Calculations on rutile iron dioxide with r2SCAN yield a volume of 9.8 Å³/atom. Experimentally, FeO2 (P1) has a volume of 14.21 Å³/atom (diffraction).
With r2SCAN+rVV10, we obtain for gallium antimonate in P2$_1$/c a volume of 10.7 Å³/atom.
Calculations on SmTcIrP$_2$ in P4/nmm with LDA yield a volume of 15.9 Å³/atom.
Calculations on ThOsIrAsP in P4/nmm with LDA yield a volume of 17.0 Å³/atom.